DFT results

SnCdCs₂Br₅Cl (Amm2), pressure: 4 GPa by HSE06@PBE -> calculated band gap 0.6 eV
Ti₂LuCsO₆ (Amm2), pressure: 4.5 GPa by HSE06 hybrid DFT -> calculated band gap 3.8 eV
ordered Cd₀.₇₅Zn₀.₂₅S (P4̄3m) by B3LYP -> calculated band gap 2.5 eV
ordered Mg₀.₂Zn₀.₈S₀.₈Se₀.₂ (R3m) by DFT (PBEsol) -> calculated band gap 1.6 eV
ordered Hf₀.₇₅Zr₀.₂₅Se₁.₂₅Te₀.₇₅ (Pm), (001)-plane biaxial strain: -1.5% by HSE06 hybrid DFT -> calculated band gap 0.0 eV
beta-YPS (C2/m), sheared by +2.25% between the [010] and [100] axes by PBEsol0 -> calculated band gap 7.1 eV
MgNaAs (P4/nmm), -1.5% strain applied along the [100] axis by HSE06 hybrid DFT -> calculated band gap 1.8 eV
beta-indium(II) selenide by r2SCAN+rVV10 -> calculated band gap 0.8 eV [measured: band gap = 1.34 eV (as the energy of the lowest free exciton, at 17 K, by optical absorption, on a single crystal)]
coloradoite (mercury(II) telluride), at the lattice parameters of CdTe by DFT (PBEsol) -> calculated band gap 0.0 eV [measured: unstrained HgTe (zincblende, F-43m): band gap = 0.0 eV (298 K, zero-gap, direct)]
beta-gallium monoselenide (P6₃/mmc) by HSE06@PBE -> calculated band gap 1.6 eV [measured: band gap = 2.0 eV]
CuBiS2 (Pnma) by HSE03 -> calculated band gap 1.1 eV [measured: band gap = 1.65 eV]
Sn₂Cu₃Ag₃ (Pm), uniaxial ε_[001] = +2%, ε⊥ = 0 by r2SCAN meta-GGA -> calculated band gap 0.0 eV
InCsCl₄ (P4₂/nmc), pressure: 4 GPa by HSE06 hybrid DFT -> calculated band gap 5.0 eV
SrAl3Ga (F222) by r2SCAN meta-GGA -> calculated band gap 0.0 eV
ordered Sn₀.₁₂₅Si₀.₈₇₅ (P4̄3m), at the lattice parameters of GeSi₇ by optB88-vdW -> calculated band gap 0.3 eV
Ag₃Ru (Cmmm) by r2SCAN meta-GGA -> calculated band gap 0.0 eV
ordered MgS₀.₅Se₀.₅ (R3̄m) by PBE0 -> calculated band gap 3.6 eV
SnMoO5 (Amm2), at 15 GPa by DFT (PBEsol) -> calculated band gap 0.0 eV
cubic diamond (carbon), +3% strain applied along the [001] axis by PBEsol0 -> calculated band gap 6.0 eV [measured: unstrained C (diamond, Fd-3m): band gap = 5.5 eV]
ordered Si₀.₅Ge₀.₂₅Sn₀.₂₅ (R3m), uniaxial ε_[0001] = +1%, ε⊥ = 0 by DFT (PBEsol) -> calculated band gap 0.0 eV
gamma-diindium trisulfide, biaxially strained by +2% in the (0001) plane, cell otherwise fixed by GW (G0W0 from LDA) -> calculated band gap 1.2 eV [measured: In2S3 (γ, P-3m1): optical gap = 1.44 eV (300 K, Sb-doped, absorption)]
In2GaPSb2 (Imm2), +3.6% shear strain between [100] and [001] by PBE+D3 -> calculated band gap 0.0 eV
ZrS₂ (zirconium disulphide), two-dimensional crystal by HSEsol -> calculated band gap 2.0 eV
beta-HGaO₂ (Pmn2₁) by HSE06@PBE -> calculated band gap 4.6 eV [measured: HGaO2 (Pnma): band gap = 5.27 eV (film)]